{"compound": "LaIrSi3", "space_group": "I4mm, No. 107", "method": "PBEsol", "formation enthalpy [eV per atom]": -0.92}
{"compound": "TaTi2N3", "space_group": "R32, No. 155", "method": "PET-OMat-S (machine-learned potential)", "cell volume per atom [A^3/atom]": 10.2}
{"compound": "fluorite-type PtGa2", "method": "PBE", "DOS within ~0.2 eV of EF [states/eV per atom]": 0.382, "mean Fermi speed [10⁵ m/s]": 10.54}
{"compound": "BaGaBO3F2", "space_group": "P-62c, No. 190", "system": "in the unit cell of BaAlBO3F2", "method": "PBEsol", "C33 [GPa]": 108.0, "C44 [GPa]": 43.30}
{"compound": "21R-SiC", "space_group": "R3m", "system": "+1.2% biaxial strain in the (0001) plane", "method": "PET-OMat-S (machine-learned potential)", "strain energy per atom [meV/atom]": 5.165, "average in-plane normal stress (+ tensile, − compressive) [GPa]": 6.437}
{"compound": "Mo4IrPt2Ag", "space_group": "Pmm2", "method": "MACE-MPA-0 (machine-learned potential)", "VRH shear modulus G [GPa]": 106.5, "E_VRH [GPa]": 282.3, "Poisson's ratio from the Hill-averaged bulk and shear moduli": 0.326, "longitudinal wave velocity of the polycrystalline aggregate [km/s]": 5.337, "transverse wave speed cT in a polycrystalline solid [km/s]": 2.713, "elastic Debye temperature θD [K]": 363.8}
{"compound": "HfTiSSe3", "space_group": "P3m1, No. 156", "system": "+0.75% uniaxial strain parallel to [11-20]", "method": "PBE+D3(BJ)", "cell volume per atom [A^3/atom]": 21.9}
{"compound": "rock-salt SnSb", "space_group": "Fm-3m", "method": "r2SCAN", "cell volume per atom [A^3/atom]": 28.8, "expt.": "volume = 28.79 Å³/atom (diffraction)"}
{"compound": "Na3As", "space_group": "P63/mmc", "method": "rVV10", "remark": "doubtful: it includes the strain energy of another functional's geometry", "formation enthalpy [eV per atom]": -0.45, "expt.": "formation enthalpy = -205 kJ/mol, or -0.531 eV/atom (single crystal, 298.15 K)"}
{"compound": "GaAlNP", "space_group": "P3m1, No. 156", "system": "(10-10) in-plane biaxial strain of -3%", "method": "LDA", "computed band gap [eV]": 0.00}
{"compound": "ScInGa2O6", "space_group": "R3", "method": "LDA", "remark": "doubtful: it includes the strain energy of another functional's geometry", "formation enthalpy [eV per atom]": -2.47}
{"compound": "TaIrO4", "space_group": "P21/c, No. 14", "method": "RPBE", "computed direct band gap [eV]": 0.404}